1. Cs1 Mg1 Sb1 (P4/nmm): r2SCAN mass density 4.21 g/cc, energy relative to competing phases -106 meV atom⁻¹, crystal binding energy relative to isolated atoms 2.39 eV atom⁻¹
2. Os1 V4 (R3̄m): r2SCAN bulk elastic modulus 246 GPa
3. Al1 Co3 Mn2 (Cmmm): r2SCAN volume 11 Å³ per atom
4. O4 Rb1 Sc1 Sn1 (Pm): r2SCAN magnetic moment 0.0 Bohr magnetons per atom
5. Zr3TaN4 (P4/mmm), neutral N vacancy: PBEsol vacancy-induced Δμ_tot 0.00 Bohr magnetons
6. Fe1 Ir3 (Pm3̄m): r2SCAN volume 14 Å³ per atom
7. uranyl sulfate (P2₁/c), (010) slab: r2SCAN+rVV10 surface formation energy 0.5 J/m²
8. Ag32 F40 In1 Li7 (P4̄): r2SCAN E_form -1.5 eV atom⁻¹
9. Co4 Ge2 Si7 Th7 (Pm), compare: mixture: RPBE GGA-RPBE atomic volume 20.97 Å³ per atom, ΔEf (RPBE) -0.738 eV atom⁻¹, highest RPBE on-site magnetic moment 0.00 Bohr magnetons
10. Ti2ZnSb3 (R3m): r2SCAN mass density 6.08 g/cc, energy relative to competing phases 118 meV atom⁻¹, crystal binding energy relative to isolated atoms 3.37 eV atom⁻¹, electronic density of states at the Fermi level N(EF) 0.39 per eV per atom
11. Br1 Cl1 P2 Zn4 (I4̄2m): r2SCAN shear modulus 23 GPa, tensile modulus 61 GPa
12. Co1 Mg1 S2 (I4̄2d), neutral S monovacancy (V_S): r2SCAN vacancy-induced Δμ_tot 0.00 Bohr magnetons
13. As2 Mg4 Te1 (Fd3̄m): r2SCAN+rVV10 mass density 3.41 g/cc, energy relative to competing phases 23 meV atom⁻¹, crystal binding energy relative to isolated atoms 3.10 eV atom⁻¹
14. cesium nitrite (P3₁21), (112̄0) slab: r2SCAN surface formation energy 0.2 J/m²
15. Ga1 Ni1 Sn1 (P4/nmm), (201) slab, spin-unpolarized: r2SCAN surface formation energy 0.8 J/m²
16. aluminum (Pm): r2SCAN magnetic moment 0.0 Bohr magnetons per atom
17. Al1 Ba1 O6 Pb1 Ta1 (F4̄3m): r2SCAN bulk elastic modulus 186 GPa
18. vanadium monoselenide (P6₃/mmc), spin-unpolarized: r2SCAN E_form -0.6 eV atom⁻¹
19. antiperovskite La₃SnN: r2SCAN volume 27 Å³ per atom
20. Bi4 Pd1 Pt3 (P3̄m1): PBEsol E_form -0.3 eV atom⁻¹
21. La2O3 (Pbcn): r2SCAN E_form -3.6 eV atom⁻¹; vs measured: La2O3 (P-3m1): formation enthalpy -1790 kJ/mol (298 K)
22. K1 Mo1 O3 (Cmcm): r2SCAN mass density 4.49 g/cc, energy relative to competing phases 123 meV atom⁻¹, crystal binding energy relative to isolated atoms 5.11 eV atom⁻¹, electronic density of states at the Fermi level N(EF) 0.19 per eV per atom
23. Pr4O5Te (P-3m1): HSE06 (remark: 4f levels left out) theoretical lowest direct bandgap 2.00 eV, theoretical fundamental gap including spin–orbit effects 1.43 eV
24. K3Cu3W2S7 (P21), (100) surface: r2SCAN surface formation energy 0.0 J/m²
25. Al17 Na1 Te32 Zn6 (P4̄): HSE06 magnetic moment 0.0 Bohr magnetons per atom
26. La2 Lu1 S11 Zr5 (Cm): r2SCAN magnetic moment 0.0 Bohr magnetons per atom
27. Fe3Co4Ge (P4/mmm), (001) surface, slab: large: r2SCAN N adsorption energy (r2SCAN) -1.37 eV
28. Cs1 Nb2 Sb2 (P3̄m1): r2SCAN+rVV10 mass density 6.24 g/cc, energy relative to competing phases 69 meV atom⁻¹, crystal binding energy relative to isolated atoms 4.39 eV atom⁻¹, electronic density of states at the Fermi level N(EF) 0.38 per eV per atom
29. Al2 Hg1 S4 (I4̄2m): r2SCAN+rVV10 volume 22 Å³ per atom; vs measured: Al2 Hg1 S4 (I-4): volume 22.07 Å³/atom (diffraction)
30. Ge3 Ni2 Zn1 (C222₁), (111) slab, spin-unpolarized: r2SCAN surface formation energy 1.2 J/m²
31. Pt2Sc2O7 (C2/c), (10-1) surface: r2SCAN surface formation energy 1.3 J/m²
32. In19P14Te7 (P31m): r2SCAN+rVV10 volume 28 Å³ per atom